hexagonal WFe5 (P-62m) | DFT-PBEsol | lowest optical-branch frequency at the BZ center (negative for an imaginary mode): 158.6 cm-1
rhombohedral Mg2HgZn2S5 (R3m) | DFT-r2SCAN | average electron effective mass: 0.22 m0
tetragonal ScAg5Si (P4/mmm) | DFT-r2SCAN | formation energy from the elements: 0.07 eV atom⁻¹
CuAu-I-type PtMn, +0.75% (110) biaxial strain | LDA (VWN) | net magnetic moment μ: 0.00 Bohr magnetons per atom
rhombohedral Sr2Pt3Zn (R-3m) | DFT-HSE06 | V/N: 20.0 Å³ per atom
orthorhombic YNi4Sn (Cmmm) | vdW-DF3-opt1 | density of states within about 0.2 eV of the Fermi energy: 0.764 states/eV per atom
tetragonal BaSr3S4 (P4/mmm) | DD-r2SCANH | calculated band-gap energy: 4.11 eV
cubic Hf3TaN (Pm-3m) | SOGGA | V/N: 16.9 Å³ per atom
hexagonal TaAu2 (P6/mmm) | LAK | calculated band-gap energy: 0.00 eV
tetragonal Sn3GeO8 (P-4m2), external pressure of 2.5 GPa | HSE12s | lowest optical-branch frequency at the BZ center (negative for an imaginary mode): 57.36 cm-1
NaCd2InSe3S (Cm) | DFT-r2SCAN | lowest optical-branch frequency at the BZ center (negative for an imaginary mode): 48.07 cm-1 | average high-frequency dielectric constant: 5.448 | long-wavelength refractive index n∞ averaged over polarisation directions: 2.334
hexagonal MnGe (P6/mmm) | DFT-HSE06 | calculated band-gap energy: 0.00 eV [measured: MnGe (P213): band gap = 0 eV (a metal, no gap)]